{"compound": "Ag3AuCl4", "space_group": "P-43m", "method": "DFT-PBE", "volume [Å³ per atom]": 27.6}
{"compound": "CaZnGeAs2", "space_group": "P-6m2", "method": "r2SCAN+rVV10", "volume [Å³ per atom]": 24.9}
{"compound": "2H-Ag", "measured": "volume 17.81 Å³/atom (diffraction)", "method": "DFT-PBE", "volume [Å³ per atom]": 17.9}
{"compound": "HgZn5S6", "space_group": "P3m1", "method": "PET-OMat-S (machine-learned potential)", "volume [Å³ per atom]": 21.2}
{"compound": "Cs3Cu8Se6", "space_group": "C2/m", "measured": "volume 22.98 Å³/atom (diffraction)", "method": "DFT-PBEsol", "volume [Å³ per atom]": 21.6}
{"compound": "Sn4S5SeTe2", "space_group": "Cm", "system": "+1.5% biaxial strain in the (010) plane", "method": "DFT-PBEsol", "volume [Å³ per atom]": 26.3}
{"compound": "Na2CoSiO4", "space_group": "C2/m", "method": "DFT-PBEsol", "volume [Å³ per atom]": 9.6}
{"compound": "Ta2O5", "space_group": "Cmmm", "system": "+0.75% biaxial strain in the (001) plane", "measured": "unstrained Ta2O5 (Pmmm): volume 12.73 Å³/atom (diffraction)", "method": "PET-MAD-S 1.6 (machine-learned potential)", "volume [Å³ per atom]": 14.0}
{"compound": "Bi2S3", "space_group": "R-3m", "system": "-1% uniaxial strain along [11-20]", "measured": "unstrained Bi2S3 (Pnma): volume 25.11 Å³/atom (diffraction)", "method": "PBE+D3(BJ)", "volume [Å³ per atom]": 25.3}
{"compound": "Sc3Al2N5", "space_group": "R-3m", "system": "-1% uniaxial strain along [0001]", "method": "PET-MAD-S 1.6 (machine-learned potential)", "volume [Å³ per atom]": 10.0}
{"compound": "SiGe", "space_group": "Pmma", "method": "optB88-vdW", "volume [Å³ per atom]": 22.1}
{"compound": "ZrTi9Ge6", "space_group": "Amm2", "system": "+1.6% biaxial strain in the (010) plane", "method": "PET-OMat-S (machine-learned potential)", "volume [Å³ per atom]": 16.9}
{"compound": "Mn2ZnO4", "space_group": "I41/a", "measured": "Mn2ZnO4 (I41/amd): volume 10.80 Å³/atom (diffraction)", "method": "MACE-MPA-0 (machine-learned potential)", "remark": "not the ground state", "volume [Å³ per atom]": 11.4}
{"compound": "Zn6PAs3", "space_group": "R-3m", "method": "PET-OMAD-S (machine-learned potential)", "volume [Å³ per atom]": 19.4}
{"compound": "ScAlO3", "space_group": "Cm", "system": "-2.4% uniaxial strain along [100]", "measured": "unstrained ScAlO3 (Pnma): volume 9.30 Å³/atom (diffraction)", "method": "SevenNet-l3i5 (machine-learned potential)", "volume [Å³ per atom]": 10.9}
{"compound": "WHfSi2", "space_group": "P-6m2", "method": "DFT (r2SCAN)", "volume [Å³ per atom]": 16.3}
{"compound": "Cs3AuS", "space_group": "P6_3/mmc", "method": "DFT-PBEsol", "volume [Å³ per atom]": 48.5}
{"compound": "NaGe", "space_group": "I4_1/acd", "method": "SevenNet-l3i5 (machine-learned potential)", "volume [Å³ per atom]": 31.0}
{"compound": "alpha-Sn", "space_group": "Fd-3m", "measured": "volume 34.19 Å³/atom (diffraction)", "method": "DFT-PBEsol", "volume [Å³ per atom]": 35.0}
{"compound": "h-BN", "space_group": "P6_3/mmc", "system": "+0.8% uniaxial strain along [1-100]", "measured": "unstrained BN (P63/mmc): volume 9.04 Å³/atom (diffraction)", "method": "GFN1-xTB (tight binding)", "volume [Å³ per atom]": 9.2}
{"compound": "Ni4TiSiO8", "space_group": "F-43m", "system": "-0.8% uniaxial strain along [001]", "method": "SevenNet-l3i5 (machine-learned potential)", "volume [Å³ per atom]": 10.1}
{"compound": "Ta3CB2", "space_group": "Amm2", "method": "DFT-PBEsol", "volume [Å³ per atom]": 11.8}
{"compound": "InGaP2", "space_group": "Cm", "system": "+1% biaxial strain in the (001) plane", "method": "DFT-PBEsol", "volume [Å³ per atom]": 22.9}
{"compound": "PdNiAl4", "space_group": "P4/mmm", "method": "PET-OMat-S (machine-learned potential)", "volume [Å³ per atom]": 16.3}
{"compound": "Mn2NiGaAl4", "space_group": "Pmmm", "method": "PET-OMat-S (machine-learned potential)", "volume [Å³ per atom]": 13.7}
{"compound": "Li2PbTiO4", "space_group": "I-4m2", "system": "at 2 GPa", "method": "LDA+U", "volume [Å³ per atom]": 12.0}
{"compound": "VZn2Ge", "space_group": "P4/mmm", "method": "DFT-PBE", "volume [Å³ per atom]": 14.5}
{"compound": "RuIrSi4", "space_group": "R-3m", "method": "DFT-PBEsol", "volume [Å³ per atom]": 15.0}
{"compound": "VP2O7", "space_group": "P21/c", "measured": "VP2O7 (P21): volume 12.38 Å³/atom (diffraction)", "method": "DFT-PBEsol", "volume [Å³ per atom]": 13.1}
{"compound": "WP", "space_group": "P-6m2", "system": "at 10 GPa", "measured": "WP (Pnma) at ambient pressure: volume 14.39 Å³/atom (diffraction)", "method": "MACE-MPA-0 (machine-learned potential)", "volume [Å³ per atom]": 14.0}
{"compound": "Ag5InAsO6", "space_group": "P312", "system": "+0.5% biaxial strain in the (0001) plane", "method": "SevenNet-0 (machine-learned potential)", "volume [Å³ per atom]": 14.0}
{"compound": "MgZnBiI", "space_group": "P3m1", "method": "DFT-PBEsol", "volume [Å³ per atom]": 35.5}